[DFT (PBEsol)] MoO3, sheet: ionization energy = 8.47 eV
[DFT (r2SCAN)] 6R-CaSi2: volume = 21.9 Å³/atom; vs observed: CaSi2 (P-3m1): volume = 22.25 Å³/atom (diffraction)
[r²SCAN+rVV10] PbSnSSe (Amm2), uniaxial strain ε = -0.8% along [100]: hole mass (harmonic mean over directions) = 0.162 m_e
[DFT (PBE)] Ca2Y2CP2 (P-6m2) (remark: doubtful): density of states within about 0.2 eV of the Fermi level = 0.119 states/eV per atom